Compound  Space group  System  expt.  Theory  Remark  Result
Au4MgSr2Ge3  #115  neutral vacant gold site (site 3 of 3), vs. pure elements, 30 atoms/cell  -  r2SCAN+rVV10  -  formation energy E_f 1.54 eV
Ni2YLaGe4  #38  (110) surface plane, 7.4 Å slab  -  r2SCAN+rVV10  -  electronic density of states near the Fermi level (within about 0.2 eV) 0.549 states/eV per atom
BiAgF4  #109  (100) surface plane, 11.5 Å slab  -  HISS+SOC  -  calculated electronic band gap 3.99 eV
InB4Sb5  #8  neutral vacant antimony site (next to 2 B), 30 atoms/cell  -  PBEsol  -  largest atomic shift in the host crystal 0.707 Å
zinc-blende tin monocarbide  #216  neutral vacant carbon site, 32 atoms/cell  -  PBEsol  doubtful: the moment doesn't fit the electron count, so bands are partly filled on this k-mesh  calculated largest spacing between adjacent energy levels near the Fermi level 0.627 eV; calculated HOMO-LUMO gap 0.000 eV
Y2C3N6  #2  substitutional rhodium on the yttrium site, site fraction 1/6  -  HSE06  -  calculated largest spacing between adjacent energy levels near the Fermi level 1.960 eV; calculated HOMO-LUMO gap 1.960 eV
LaAu2In  P63/mmc  -  -  MACE-MPA-0 (machine-learned potential)  -  elastic stiffness c44 32.54 GPa; Hill-averaged Poisson ratio 0.337; vL (polycrystal) 3.138 km s⁻¹; transverse elastic wave velocity in the polycrystal 1.556 km s⁻¹; θD^el 179.3 K
Cs2MgMnCl6  I4/mmm  Te substituting for Cl, 1 in 18  -  AM05  doubtful: the moment doesn't fit the electron count, so bands are partly filled on this k-mesh  calculated largest spacing between adjacent energy levels near the Fermi level 1.650 eV; calculated HOMO-LUMO gap 0.000 eV
GaHf2C  #194  (11-20) surface plane, 4.9 Å slab  -  HSE06  -  electronic density of states near the Fermi level (within about 0.2 eV) 0.534 states/eV per atom
brownmillerite-type GaMnSr2O5  -  neutral vacant manganese site, 36 atoms/cell  -  HSE06  -  electronic density of states near the Fermi level (within about 0.4 eV) 0.007 states/eV per atom; total spin magnetic moment of the cell 9 μB; maximum site-projected spin moment 2.729 μB
selenium disulphide  #1  substitutional iodine on the sulfur site (site 1 of 4), 12.5% I-doped  -  HSE06+D3(BJ)  doubtful: the cells may differ in a second way, such as a distortion that only some of them made, so their differences needn't come from the stated change  calculated largest spacing between adjacent energy levels near the Fermi level 0.278 eV; calculated HOMO-LUMO gap 0.000 eV
InPt2U2  #127  -  -  HSE06  not the ground state  electronic density of states near the Fermi level (within about 0.2 eV) 0.580 states/eV per atom; near-EF spin polarization -6.53 %; maximum site-projected spin moment 1.968 μB
ordered In0.75Al0.25Sb0.75As0.25  #6  -  -  MS-PBEl  -  E_mix (ref. In3AlSb4 and In3AlAs4, both Amm2) 17.70 meV/atom
NiHf2Si3  #69  -  -  optPBE-vdW  -  volume per atom 15.8 Å³ per atom
CuPd6Nb  #123  -  -  OFR2  -  electronic density of states near the Fermi level (within about 0.4 eV) 0.758 states/eV per atom
Ti2NiO5  #63  (001) surface plane, 9.8 Å slab  -  EV93  -  electron affinity χ 3.28 eV
CuInSe2  I-42m  -  CuInSe2 (I-42d): volume 24.24 Å³/atom (diffraction)  PBEsol  -  volume per atom 25.4 Å³ per atom
Y4SiSeS2  #10  substitutional lutetium on the yttrium site (next to 3 S, 1 Se and 2 Si), site fraction 1/16  -  r2SCAN+SOC  -  electronic density of states near the Fermi level (within about 0.4 eV) 0.313 states/eV per atom
Y2BaS3  #164  -  -  HSE06  -  calculated electronic band gap 0.00 eV
Ge2Si  #10  (001) surface plane, 9.7 Å thick hydrogen-passivated film  -  HSE12s  -  electron affinity χ 3.38 eV
NiEuGe3  #107  (100) surface plane, 6.4 Å slab  -  PBEsol  -  electronic density of states near the Fermi level (within about 0.2 eV) 1.069 states/eV per atom; near-EF spin polarization 56.76 %; maximum site-projected spin moment 6.757 μB
BaSiTe3  #2  (001) surface plane, 7.9 Å slab  -  PBEsol  -  calculated minimum direct band gap 1.273 eV
Fe3Co2Ni  P4mm  (110) surface, 6.9 Å film  -  PBEsol+DMFT  -  calculated electronic band gap 0.00 eV
In2VZr3C2  #156  -  -  HSE06  -  calculated electronic band gap 0.00 eV
In2Ni4Sr  #140  (101) surface plane, 8.3 Å slab  -  HSE06  doubtful: it includes the strain energy of another functional's geometry  E_surf 1.08 J m-2
Li2SiTeO6  #146  neutral vacant silicon site, 70 atoms/cell  -  r2SCAN  -  average outward breathing displacement of the defect's nearest neighbours 0.298 Å; largest atomic shift in the host crystal 0.405 Å
InGa3Se4  Cm  -  -  SCAN+rVV10  -  calculated minimum direct band gap 1.105 eV
SnPtTe  #29  (100) surface plane, 9.7 Å slab  -  HSE06  doubtful: it includes the strain energy of another functional's geometry  E_surf 0.83 J m-2
AuSr2  #58  (001) surface plane, 4.5 Å slab  -  BLYP  doubtful: it includes the strain energy of another functional's geometry  E_surf 0.37 J m-2
ZnN2H4Te  P21  neutral H vacancy (site 3 of 4), 32-atom cell  -  r2SCAN+rVV10  -  calculated HOMO-LUMO gap 1.006 eV
Pt3CaP  #6  neutral vacant calcium site, 30 atoms/cell  -  r2SCAN  -  electronic density of states near the Fermi level (within about 0.4 eV) 0.394 states/eV per atom
Ni3FeP2  #15  (110) surface plane, 13.5 Å slab  -  LDA  -  WF 4.99 eV